First-principles data

- rhombohedral graphite (C) (R-3m, no. 166), at 2 GPa: optB88-vdW average volume per atom 8.4 Å3/atom; vs expt.: C (R-3m) at ambient pressure: volume 8.74 Å³/atom (diffraction)
- ZrMoSe3Te (P3m1): r2SCAN+rVV10 average volume per atom 24.2 Å3/atom
- ordered Pb2ZnS1.5Se1.5 (P3m1, no. 156): LDA average volume per atom 28.2 Å3/atom
- Ti3In5 (Pmmm, no. 47): r2SCAN average volume per atom 19.9 Å3/atom
- Hf2SnSSe5 (P3m1, no. 156): HSE06+D3(BJ) average volume per atom 23.6 Å3/atom
- ordered Li0.5Rb0.5NaS (P4mm, no. 99): WC average volume per atom 24.7 Å3/atom
- BaVF6 (R-3m, no. 166): SevenNet-0 (machine-learned potential) average volume per atom 14.9 Å3/atom
- FeSnSi (I4/mmm, no. 139): HSE06 (remark: doubtful) average volume per atom 17.0 Å3/atom